{"formula": "Tl2AsBi", "sg": "I-42d", "xc": "r2SCAN", "remark": "without LO-TO splitting", "maximum zone-center phonon frequency (no LO-TO splitting) [1/cm]": 175}
{"formula": "Li2GeF6", "sg": "P-31m", "xc": "PBEsol", "remark": "without LO-TO splitting", "maximum zone-center phonon frequency (no LO-TO splitting) [1/cm]": 591}
{"formula": "PdAuIn2", "sg": "P-3m1", "case": "under biaxial strain of -1.5% in the (0001) plane", "xc": "PET-OMat-S (machine-learned potential)", "remark": "without LO-TO splitting", "maximum zone-center phonon frequency (no LO-TO splitting) [1/cm]": 160}
{"formula": "orthorhombic PbCl2", "xc": "PET-OMAD-S (machine-learned potential)", "remark": "without LO-TO splitting", "maximum zone-center phonon frequency (no LO-TO splitting) [1/cm]": 215}
{"formula": "CdBiS2I", "sg": "C2/m", "xc": "PBEsol", "remark": "without LO-TO splitting", "maximum zone-center phonon frequency (no LO-TO splitting) [1/cm]": 289}
{"formula": "V5Mo", "sg": "P-3m1", "case": "under biaxial strain of +2.4% in the (0001) plane, other dimensions fixed", "xc": "PET-OMAD-S (machine-learned potential)", "remark": "without LO-TO splitting", "maximum zone-center phonon frequency (no LO-TO splitting) [1/cm]": 272}
{"formula": "VPbO2", "sg": "R-3m", "case": "uniaxial strain ∥ [1-100]: +3%, transverse dimensions constant", "xc": "PBEsol", "remark": "without LO-TO splitting", "maximum zone-center phonon frequency (no LO-TO splitting) [1/cm]": 472}
{"formula": "BaCuP", "sg": "I41md", "xc": "PBEsol", "remark": "without LO-TO splitting", "maximum zone-center phonon frequency (no LO-TO splitting) [1/cm]": 291}
{"formula": "TiAl", "sg": "P-6m2", "xc": "PET-OMAD-S (machine-learned potential)", "remark": "without LO-TO splitting", "maximum zone-center phonon frequency (no LO-TO splitting) [1/cm]": 304}
{"formula": "Ba2MgS2Cl2", "sg": "I4/mmm", "xc": "r2SCAN", "remark": "without LO-TO splitting", "maximum zone-center phonon frequency (no LO-TO splitting) [1/cm]": 373}
{"formula": "CsNaPH", "sg": "P3m1", "case": "3 GPa", "xc": "r2SCAN", "remark": "without LO-TO splitting", "maximum zone-center phonon frequency (no LO-TO splitting) [1/cm]": 2266}
{"formula": "CsRbHCl", "sg": "R3m", "case": "under biaxial strain of +0.8% in the (0001) plane", "xc": "PET-OMat-S (machine-learned potential)", "remark": "without LO-TO splitting", "maximum zone-center phonon frequency (no LO-TO splitting) [1/cm]": 475}
{"formula": "CsInBr2", "sg": "R-3m", "case": "under biaxial strain of +2.25% in the (0001) plane", "xc": "PBEsol", "remark": "without LO-TO splitting", "maximum zone-center phonon frequency (no LO-TO splitting) [1/cm]": 84}
{"formula": "Hg3ZnS2Te2", "sg": "Pmm2", "case": "under biaxial strain of +2.4% in the (001) plane, other dimensions fixed", "xc": "PET-OMat-S+D3(BJ) (machine-learned potential)", "remark": "without LO-TO splitting", "maximum zone-center phonon frequency (no LO-TO splitting) [1/cm]": 232}
{"formula": "K2BaCd2O4", "sg": "C2/m", "xc": "PBEsol", "remark": "without LO-TO splitting", "maximum zone-center phonon frequency (no LO-TO splitting) [1/cm]": 491}
{"formula": "PtAlSn", "sg": "F-43m", "xc": "PET-OMAD-S (machine-learned potential)", "remark": "without LO-TO splitting", "maximum zone-center phonon frequency (no LO-TO splitting) [1/cm]": 227}
{"formula": "Mg5SSe3Te", "sg": "R3m", "xc": "PBEsol", "remark": "without LO-TO splitting", "maximum zone-center phonon frequency (no LO-TO splitting) [1/cm]": 372}
{"formula": "Ba3Au2Zn2As4", "sg": "P-3m1", "case": "uniaxial strain ∥ [1-100]: +3%, transverse dimensions constant", "xc": "PBEsol", "remark": "without LO-TO splitting", "maximum zone-center phonon frequency (no LO-TO splitting) [1/cm]": 195}
{"formula": "CdHgZn2S4", "sg": "Cm", "case": "+1.5% uniaxial strain along [010], other dimensions held", "xc": "r2SCAN", "remark": "without LO-TO splitting", "maximum zone-center phonon frequency (no LO-TO splitting) [1/cm]": 311}
{"formula": "SrCa3Ge4", "sg": "Cm", "case": "-2% uniaxial strain along [100]", "xc": "PBEsol", "remark": "without LO-TO splitting", "maximum zone-center phonon frequency (no LO-TO splitting) [1/cm]": 216}
{"formula": "Zn5S2Se3", "sg": "Imm2", "case": "-2.4% strain applied along the [010] axis", "xc": "PBEsol", "remark": "without LO-TO splitting", "maximum zone-center phonon frequency (no LO-TO splitting) [1/cm]": 332}
{"formula": "Y5AlN6", "sg": "Cmmm", "case": "using the Sc5AlN6 cell parameters", "xc": "HSE06", "remark": "without LO-TO splitting", "maximum zone-center phonon frequency (no LO-TO splitting) [1/cm]": 757}
{"formula": "K2TeS3", "sg": "Cc", "xc": "r2SCAN", "remark": "without LO-TO splitting", "maximum zone-center phonon frequency (no LO-TO splitting) [1/cm]": 365, "measured": "K2TeS3 (P21/c): highest zone-centre phonon = 371 cm⁻¹ (far-infrared spectroscopy)"}
{"formula": "Sr2AgO2I", "sg": "R-3m", "case": "using the Sr2AgO2Br cell parameters", "xc": "PET-MAD-S 1.6 (machine-learned potential)", "remark": "without LO-TO splitting", "maximum zone-center phonon frequency (no LO-TO splitting) [1/cm]": 571}